Computed values

Crystal & Symmetry & Case & Functional & Remark & Result & expt. \\
\hline
Al$_{2}$BiIn$_{8}$P$_{8}$Sb & Pm & -2% biaxial strain in the (010) plane & r2SCAN meta-GGA & - & unit-cell parameter a 7.164 Å; unit-cell parameter b 4.296 Å; cell length c 17.01 Å; crystal density 4.968 g/cm³; average nearest-neighbor distance ⟨d$_{NN}$⟩ 2.498 Å; min. Bi–1NN distance 2.634 Å & - \\
Mn$_{3}$Ni$_{7}$PdPt & Pmmm & at 1.5 GPa & GGA-PBEsol & - & unit-cell parameter a 3.637 Å; unit-cell parameter b 3.654 Å; cell length c 10.46 Å; crystal density 10.48 g/cm³; average nearest-neighbor distance ⟨d$_{NN}$⟩ 2.483 Å; min. Pd–1NN distance 2.578 Å & - \\
AgCuGeHgSe$_{4}$ & C2 & - & r2SCAN meta-GGA & - & unit-cell parameter a 8.375 Å; unit-cell parameter b 11.33 Å; cell length c 5.923 Å; crystal density 6.356 g/cm³; average nearest-neighbor distance ⟨d$_{NN}$⟩ 2.467 Å & - \\
PbGe4SiN8 & I-4 & -1.6% uniaxial strain along [001] & HSE06 hybrid DFT & - & unit-cell parameter a 6.921 Å; cell length c 6.850 Å; crystal density 6.457 g/cm³; average nearest-neighbor distance ⟨d$_{NN}$⟩ 1.813 Å; min. Ge–1NN distance 1.798 Å; largest Ge–ligand distance in the first coordination shell 1.911 Å & - \\
Hf$_{2}$InV & P4/mmm & +1% biaxial strain in the (001) plane & r2SCAN meta-GGA & - & unit-cell parameter a 3.422 Å; cell length c 6.748 Å; crystal density 10.99 g/cm³; average nearest-neighbor distance ⟨d$_{NN}$⟩ 2.901 Å; min. Hf–1NN distance 2.848 Å; largest Hf–ligand distance in the first coordination shell 3.422 Å & - \\
trigonal GeSb$_{4}$Te$_{7}$ & - & - & r²SCAN+rVV10 & - & unit-cell parameter a 4.275 Å; cell length c 24.09 Å; crystal density 6.326 g/cm³; average nearest-neighbor distance ⟨d$_{NN}$⟩ 3.010 Å; min. Sb–1NN distance 2.998 Å; largest Sb–ligand distance in the first coordination shell 3.178 Å & a = 4.21, c = 23.65 Å (hexagonal), density 6.503 g/cm³ (trigonal, calculated from lattice parameters) \\
BFe$_{6}$N$_{2}$ & P$\bar{3}$1m & at 15 GPa & GGA-PBEsol & - & unit-cell parameter a 4.652 Å; cell length c 4.210 Å; crystal density 7.869 g/cm³; average nearest-neighbor distance ⟨d$_{NN}$⟩ 1.862 Å; ⟨d⟩ from the B site to its 6 NNs 1.926 Å & - \\
Ag$_{4}$Pd$_{2}$Ti & C2/m & at 5 GPa & r2SCAN meta-GGA & - & unit-cell parameter a 9.371 Å; unit-cell parameter b 3.729 Å; cell length c 6.354 Å; crystal density 10.42 g/cm³; average nearest-neighbor distance ⟨d$_{NN}$⟩ 2.696 Å; min. Ti–1NN distance 2.646 Å & - \\
Zr6FeGaSn & P-6 & -1% biaxial strain in the (0001) plane & r2SCAN meta-GGA & - & unit-cell parameter a 7.867 Å; cell length c 3.426 Å; crystal density 7.159 g/cm³; average nearest-neighbor distance ⟨d$_{NN}$⟩ 2.756 Å; min. Sn–1NN distance 3.026 Å; largest Sn–ligand distance in the first coordination shell 3.426 Å & - \\
zircon GdO$_{4}$V & - & - & GGA-PBEsol & - & unit-cell parameter a 7.190 Å; cell length c 6.300 Å; crystal density 5.551 g/cm³; average nearest-neighbor distance ⟨d$_{NN}$⟩ 1.814 Å; min. Gd–1NN distance 2.328 Å; largest Gd–ligand distance in the first coordination shell 2.444 Å & a = 7.21, c = 6.346 Å (298 K, powder XRD), density 5.48 g/cm³ (zircon, single crystal) \\
Pb2Sn2SeS3 & Cmmm & - & r2SCAN meta-GGA & - & unit-cell parameter a 8.407 Å; unit-cell parameter b 11.91 Å; cell length c 4.203 Å; crystal density 6.527 g/cm³; average nearest-neighbor distance ⟨d$_{NN}$⟩ 2.954 Å; min. Se–1NN distance 3.007 Å & - \\
Cu$_{8}$GeSn & P422 & +1% uniaxial strain along [110] & r2SCAN meta-GGA & - & unit-cell parameter a 4.903 Å; cell length c 5.869 Å; crystal density 8.238 g/cm³; average nearest-neighbor distance ⟨d$_{NN}$⟩ 2.429 Å; min. Cu–1NN distance 2.386 Å; largest Cu–ligand distance in the first coordination shell 2.760 Å & - \\
GaNiS$_{8}$W$_{4}$ & F$\bar{4}$3m & - & r2SCAN meta-GGA & - & unit-cell parameter a 9.887 Å; crystal density 7.699 g/cm³; average nearest-neighbor distance ⟨d$_{NN}$⟩ 2.229 Å & - \\
Bi$_{2}$Hf$_{6}$Sn & P$\bar{6}$2m & -3% uniaxial strain along [0001] & r2SCAN meta-GGA & - & unit-cell parameter a 7.723 Å; cell length c 3.923 Å; crystal density 13.17 g/cm³; average nearest-neighbor distance ⟨d$_{NN}$⟩ 2.907 Å; min. Bi–1NN distance 2.930 Å; largest Bi–ligand distance in the first coordination shell 3.074 Å & - \\
HfNb$_{2}$Pd$_{15}$Si$_{3}$ & Cmmm & - & r2SCAN meta-GGA & - & unit-cell parameter a 5.590 Å; unit-cell parameter b 16.81 Å; cell length c 6.871 Å; crystal density 10.52 g/cm³; average nearest-neighbor distance ⟨d$_{NN}$⟩ 2.546 Å; min. Si–1NN distance 2.447 Å & - \\
Al$_{4}$NiPt$_{2}$Ru & Cmmm & - & r2SCAN meta-GGA & - & unit-cell parameter a 5.739 Å; unit-cell parameter b 12.15 Å; cell length c 3.071 Å; crystal density 10.20 g/cm³; average nearest-neighbor distance ⟨d$_{NN}$⟩ 2.554 Å & - \\
Co$_{2}$IrMo$_{4}$Rh & P4/mmm & - & r2SCAN meta-GGA & - & unit-cell parameter a 3.782 Å; cell length c 7.662 Å; crystal density 12.07 g/cm³; average nearest-neighbor distance ⟨d$_{NN}$⟩ 2.674 Å & - \\
CH4N2Te & P21212 & at 0.5 GPa & r²SCAN+D3(BJ) & doubtful & unit-cell parameter a 4.354 Å & - \\
NbW2Pt2Al4 & C222 & at 8 GPa & r2SCAN meta-GGA & - & unit-cell parameter a 4.706 Å; unit-cell parameter b 8.382 Å; cell length c 6.825 Å; crystal density 11.82 g/cm³; average nearest-neighbor distance ⟨d$_{NN}$⟩ 2.607 Å; min. Al–1NN distance 2.569 Å & - \\
Sc$_{6}$SnTe$_{10}$ & R$\bar{3}$m & +3% biaxial strain in the (0001) plane & HSE06+D3 & - & unit-cell parameter a 4.287 Å; cell length c 101.8 Å; crystal density 5.119 g/cm³; average nearest-neighbor distance ⟨d$_{NN}$⟩ 2.929 Å; min. Sn–1NN distance 3.134 Å; largest Sn–ligand distance in the first coordination shell 3.134 Å & - \\
LuNi$_{5}$ & P6/mmm & - & GGA-PBEsol & - & unit-cell parameter a 4.760 Å; cell length c 3.896 Å; crystal density 10.17 g/cm³; average nearest-neighbor distance ⟨d$_{NN}$⟩ 2.443 Å; min. Lu–1NN distance 2.748 Å; largest Lu–ligand distance in the first coordination shell 3.076 Å & a = 4.832 Å \\
Ba2In2O5 & Ima2 & -1% biaxial strain in the (001) plane & r2SCAN meta-GGA & - & unit-cell parameter a 16.54 Å; unit-cell parameter b 6.085 Å; cell length c 6.040 Å; crystal density 6.384 g/cm³; average nearest-neighbor distance ⟨d$_{NN}$⟩ 2.211 Å; min. O–1NN distance 2.035 Å & Ba2In2O5 (Ima2): a = 16.754, b = 6.105, c = 5.973 Å (diffraction, on the paper's own axes) \\
GeO$_{4}$Si & I4$_{1}$md & -3% biaxial strain in the (001) plane & r2SCAN meta-GGA & - & unit-cell parameter a 5.898 Å; cell length c 5.648 Å; crystal density 5.567 g/cm³; average nearest-neighbor distance ⟨d$_{NN}$⟩ 1.778 Å; min. Si–1NN distance 1.762 Å; largest Si–ligand distance in the first coordination shell 1.786 Å & - \\
Yb2Co3NiSi4 & C222 & - & GGA-PBEsol & - & unit-cell parameter a 5.385 Å; unit-cell parameter b 9.724 Å; cell length c 5.383 Å; crystal density 8.175 g/cm³; average nearest-neighbor distance ⟨d$_{NN}$⟩ 2.382 Å & - \\
Cr$_{5}$RbS$_{8}$ & C2/m & +0.5% biaxial strain in the (001) plane & r2SCAN meta-GGA & - & unit-cell parameter a 18.10 Å; unit-cell parameter b 3.516 Å; cell length c 8.745 Å; crystal density 3.724 g/cm³; average nearest-neighbor distance ⟨d$_{NN}$⟩ 2.449 Å; min. S–1NN distance 2.355 Å & Cr5RbS8 (C2/m): a = 17.835, b = 3.452, c = 8.654 Å (diffraction, on the paper's own axes) \\
CuGa$_{2}$Sc$_{6}$ & P$\bar{6}$2m & - & r2SCAN meta-GGA & - & unit-cell parameter a 7.866 Å; cell length c 3.490 Å; crystal density 4.198 g/cm³; average nearest-neighbor distance ⟨d$_{NN}$⟩ 2.844 Å & - \\
CS14 & R-3m & at 0.5 GPa & HSE06+D3 & - & unit-cell parameter a 10.82 Å; cell length c 11.54 Å; crystal density 1.962 g/cm³; average nearest-neighbor distance ⟨d$_{NN}$⟩ 1.937 Å; min. C–1NN distance 1.542 Å; largest C–ligand distance in the first coordination shell 1.542 Å & CS14 (rhombohedral, R-3m) at ambient pressure: a = 10.668, c = 11.551 Å (single crystal, X-ray diffraction) \\
Sc5Pt4Ga & P4/mmm & - & r2SCAN meta-GGA & - & unit-cell parameter a 3.302 Å; cell length c 16.52 Å; crystal density 9.908 g/cm³; average nearest-neighbor distance ⟨d$_{NN}$⟩ 2.838 Å & - \\
Ca2Ga2O5 & Ima2 & +1.2% uniaxial strain along [010] & r2SCAN meta-GGA & - & unit-cell parameter a 14.53 Å; unit-cell parameter b 5.656 Å; cell length c 5.359 Å; crystal density 4.519 g/cm³; average nearest-neighbor distance ⟨d$_{NN}$⟩ 1.983 Å; min. Ga–1NN distance 1.826 Å & - \\
Co$_{4}$Ga$_{2}$MnV & R$\bar{3}$m & R-3m order with 100% unlike pairs & GGA-PBEsol & - & unit-cell parameter a 4.006 Å; cell length c 19.61 Å; crystal density 8.796 g/cm³; average nearest-neighbor distance ⟨d$_{NN}$⟩ 2.430 Å & - \\
Ge$_{3}$Nb$_{2}$Ti$_{2}$ & R$\bar{3}$m & - & r2SCAN meta-GGA & - & unit-cell parameter a 3.952 Å; cell length c 28.02 Å; crystal density 6.567 g/cm³; average nearest-neighbor distance ⟨d$_{NN}$⟩ 2.584 Å & - \\
C$_{6}$Nb$_{5}$Ta & R32 & -1.5% biaxial strain in the (0001) plane & r2SCAN meta-GGA & - & unit-cell parameter a 6.311 Å; cell length c 13.39 Å; crystal density 7.739 g/cm³; average nearest-neighbor distance ⟨d$_{NN}$⟩ 2.101 Å; min. C–1NN distance 2.097 Å; largest C–ligand distance in the first coordination shell 2.241 Å & - \\